Computed values

| Formula | Space group | System | Method | Remark | Volume [Å3/atom] | lab value |
|---|---|---|---|---|---|---|
| HfNi | P2_1/m | - | AM05 | - | 15.6 | - |
| TlLaTe2 | R3m | - | PBEsol | - | 36.6 | - |
| Cs2MgPbSe4 | I-42m | - | HSE06 | - | 34.5 | - |
| HfVB2 | Amm2 | - | r2SCAN | - | 11.0 | - |
| Zn3Pt6Mo2Cr | Cmmm | - | HSE06 | not the ground state | 14.7 | - |
| Al2AgRu3Ti2 | P4/mmm | - | PET-OMAD-S (machine-learned potential) | - | 14.2 | - |
| AuCu6Si | P-6m2 | - | PBEsol | - | 12.2 | - |
| GaIn5Rh4Ru2 | I4mm | - | PET-MAD-S 1.6 (machine-learned potential) | - | 16.0 | - |
| Ge | Cmcm | - | PBEsol | - | 22.8 | Ge (Fd-3m): volume = 22.64 Å³/atom (298 K, diffraction) |
| GaInW2O8 | Imm2 | pressurized to 6 GPa | MACE-MPA-0 (machine-learned potential) | - | 11.6 | - |
| Mo4NbSi | Amm2 | uniaxially strained by -1% along [001] | PBEsol | - | 15.1 | - |
| SnZnS2 | R-3m | - | N12 | - | 19.6 | - |
| SnGe5S2Te4 | Cm | +1% uniaxial strain along [100] | r2SCAN | - | 27.0 | - |
| Ga4P2AsSb | P-42m | - | PBEsol | - | 22.7 | - |
| Cu2BaGeSe4 | I222 | -0.75% (001) biaxial strain | PBE0 | - | 26.1 | - |
| AlIn2P3 | P3m1 | - | PBEsol | - | 23.7 | - |
| vacancy-ordered double perovskite PtCs2Br6 | Fm-3m | - | r2SCAN | - | 35.0 | - |
| L10 PtZn | - | - | r2SCAN | - | 14.2 | volume = 14.40 Å³/atom (diffraction) |
| PdPt2Sc | P4/mmm | - | HSE06 | - | 15.7 | - |
| Pt2HfS2Se4 | C2/m | - | rVV10 | - | 22.7 | - |
| ZnCaTe2 | P-31m | - | HSE06 | - | 28.5 | - |
| InAlCr8 | P-1 | - | r2SCAN | not the ground state; doubtful | 12.4 | - |
| GaAl4As4Bi | I-4m2 | - | PBEsol | - | 24.5 | - |
| RuLi3 | P6_3/mmc | - | SOGGA | - | 13.1 | - |
| In2Ag6Ca3Sr | R3m | - | HSE06 | - | 24.2 | - |
| YSe2 | C2/m | - | r2SCAN | - | 26.6 | - |
| Au5Se | P-62m | - | MACE-MPA-0 (machine-learned potential) | - | 18.7 | - |
| AlMn2Fe2 | R-3m | - | PET-OMat-S (machine-learned potential) | - | 11.7 | - |
| Cd3ZnS3Te | Pm | -0.5% biaxial strain in the (010) plane | HSE06 | - | 26.1 | - |
| AlB6N4P3 | R3m | -1.5% (0001) biaxial strain | MACE-MPA-0 (machine-learned potential) | - | 8.7 | - |
| VTi | Imma | - | LAK | - | 16.0 | - |
| Zr3AgAu5Al3 | Imm2 | - | r2SCAN | - | 18.1 | - |